{"compound": "tetragonal YbRu2Si2", "space_group": "I4/mmm", "method": "r²SCAN", "theoretical band gap [eV]": 0.00}
{"compound": "orthorhombic Ir3Co(100) slab", "space_group": "Imm2", "system": "t_film = 8.1 Å", "method": "r²SCAN", "theoretical band gap [eV]": 0.00}
{"compound": "FePt2Au", "space_group": "P4/mmm", "system": "(110) surface, 5.9 Å film", "method": "r²SCAN", "theoretical band gap [eV]": 0.00}
{"compound": "Sc2AuGa3", "space_group": "P3m1", "system": "(11-20) surface, 4.3 Å film", "method": "HSE", "theoretical band gap [eV]": 0.00}
{"compound": "HfTi2VSe8", "space_group": "P2/m", "system": "sheet, 2 layers", "method": "r2SCAN+D3(BJ)", "theoretical band gap [eV]": 0.00}
{"compound": "LaAgO", "space_group": "P4/nmm", "system": "(100) surface, 12.0 Å film", "method": "DFT-LDA", "remark": "doubtful: the gap is so narrow that the bands may be crossed or inverted", "theoretical band gap [eV]": 0.07}
{"compound": "Hf7Ti5N16", "space_group": "Pm", "method": "GW (G0W0@r2SCAN)", "theoretical band gap [eV]": 1.51}
{"compound": "tetragonal Y2SbTe", "space_group": "P4/mmm", "method": "HSE", "theoretical band gap [eV]": 0.00}
{"compound": "orthorhombic GaNbO4", "space_group": "Pnc2", "method": "DFT-LDA", "theoretical band gap [eV]": 3.09}
{"compound": "KPtF6", "system": "(11-20) thin film, film thickness ~7 Å", "method": "AM05", "theoretical band gap [eV]": 0.00}
{"compound": "TiIn2", "space_group": "Cmmm", "system": "(100) surface, 8.5 Å film", "method": "HSE", "theoretical band gap [eV]": 0.00}
{"compound": "Pb2CdSeTe2", "space_group": "C2/m", "system": "(110) surface, 4.2 Å film", "method": "r²SCAN", "theoretical band gap [eV]": 1.77}
{"compound": "cubic Rb2NaRhF6", "space_group": "Fm-3m", "method": "HSE", "theoretical band gap [eV]": 4.52}
{"compound": "L12 TiPt3", "space_group": "Pm-3m", "method": "HSE", "theoretical band gap [eV]": 0.00}
{"compound": "tetragonal ordered Hf2.5Zr0.5Cu5", "space_group": "I4mm", "method": "r²SCAN", "theoretical band gap [eV]": 0.00}
{"compound": "PtNi3", "space_group": "I4/mmm", "system": "(100) surface, 3.6 Å film", "method": "HSEsol", "theoretical band gap [eV]": 0.00}
{"compound": "cubic Ti8Mo4NiRh3", "space_group": "Pm-3m", "method": "r²SCAN", "theoretical band gap [eV]": 0.00}
{"compound": "triclinic KAsH", "space_group": "P1", "method": "HSE", "theoretical band gap [eV]": 2.18}
{"compound": "SrCaSn6", "space_group": "R-3m", "system": "(0001) surface, 10.9 Å film", "method": "r²SCAN", "theoretical band gap [eV]": 0.00}
{"compound": "hexagonal Ba4Rh2AuZn(11-20) slab", "space_group": "P-6m2", "system": "t_film = 11.3 Å", "method": "r2SCAN+rVV10", "theoretical band gap [eV]": 0.00}
{"compound": "tetragonal SnSe", "space_group": "I4/m", "method": "GW (G0W0@r2SCAN)", "theoretical band gap [eV]": 1.75, "observed": "SnSe (orthorhombic GeS type, Pnma): band gap 0.9 eV"}
{"compound": "tetragonal Cs2PdI2Cl4(100) slab", "space_group": "I4/mmm", "system": "t_film = 4.0 Å", "method": "HISS", "theoretical band gap [eV]": 2.75}
{"compound": "monoclinic Pb4SSeTe2(010) slab", "space_group": "Cm", "system": "t_film = 6.6 Å", "method": "GGA-PBEsol", "theoretical band gap [eV]": 0.50}
{"compound": "SrCa5Ir2O12", "space_group": "P1", "method": "HSE", "remark": "doubtful: the cells may be in different spin or electronic states, so their differences needn't come from the stated change", "theoretical band gap [eV]": 1.92}
{"compound": "orthorhombic Rb2MgHF3(100) slab", "space_group": "Immm", "system": "t_film = 10.1 Å", "method": "HISS+SOC", "theoretical band gap [eV]": 5.07}
{"compound": "AlB2P2As", "system": "(100) thin film, thickness: approx. 9 Å, indexing: ordered cell, substitution: Sb for outermost As", "method": "HSE", "theoretical band gap [eV]": 0.00}
{"compound": "monoclinic La3Pt2Cu4", "space_group": "C2/m", "method": "HSE", "theoretical band gap [eV]": 0.00}
{"compound": "DyCuOSe", "space_group": "P4/nmm", "system": "(100) surface, 3.8 Å film", "method": "GGA-PBEsol", "remark": "not the ground state", "theoretical band gap [eV]": 0.00}
{"compound": "MgPdAg6", "space_group": "Fmmm", "method": "r²SCAN", "theoretical band gap [eV]": 0.00}
{"compound": "rhombohedral SrMgNiGa", "space_group": "R3m", "method": "HSE12s", "theoretical band gap [eV]": 0.00}
{"compound": "Sc3RhNi2Sn3", "system": "(10-10) film, about 13 Å thick (on the ordered crystal's own axes), with Ti for the outermost Sc", "method": "HSE", "theoretical band gap [eV]": 0.00}
{"compound": "MgCdZn4O6", "space_group": "C2/m", "system": "(100) surface, 19.5 Å film", "method": "HSE", "theoretical band gap [eV]": 2.35}